Calculated properties

When tetragonal SrSi2 is calculated with the RPA on formation and cohesion (on PBEsol's orbitals), the E_coh (RPA) is 3.76 eV/atom and the RPA-calculated E_form is -0.36 eV/atom. When SrSi2 (I41/amd) is measured, the formation enthalpy is -120.9 kJ/mol (298 K, Knudsen effusion mass spectrometry and weight loss).

We ran r²SCAN on TaW3C4 (space group P-6m2) and found that its net spin moment is 0.00 μB per atom.

We ran r²SCAN on KTiTaO5 (space group P21/m) and found that its K_0 is 70 GPa.

We ran r²SCAN on Co3Pt (space group Pmm2) and found that its cell volume per atom is 12.1 Å³/atom.

We ran r²SCAN on InCr5S8 (space group C2/m) and found that its cell volume per atom is 18.4 Å³/atom.

When MoHg2P2S2 (space group P3m1) is calculated with HSE, the theoretical E_g (direct) is 0.32 eV.

We ran GGA-PBE on Ru5IrSi4 (space group P4mm) (spin-restricted) and found that its mass per unit volume is 10.34 g/cm3, its cohesive energy (E_coh) is 6.39 eV/atom and its total DOS at the Fermi energy is 0.63 per eV per atom.

When SrMn2F6 (space group C2/m) is calculated with r2SCAN+U, the cell volume per atom is 15.8 Å³/atom.

We ran r²SCAN on SrCrSi2O6 (space group C2/c) and found that its mass per unit volume is 4.02 g/cm3, its ΔE vs. competing phases is 75 meV atom⁻¹ and its cohesive energy (E_coh) is 6.04 eV/atom.

We ran r2SCAN+rVV10 on CsBiSe2 (space group R-3m) and found that its mass per unit volume is 6.19 g/cm3, its ΔE vs. competing phases is -27 meV atom⁻¹ and its cohesive energy (E_coh) is 3.11 eV/atom.

When Rb3OI (space group P63/mmc) is calculated with GGA-PBE, the net spin moment is 0.00 μB per atom.

We ran PBE+D3 on P2O2F4 (space group P-1) and found that its net spin moment is 0.00 μB per atom.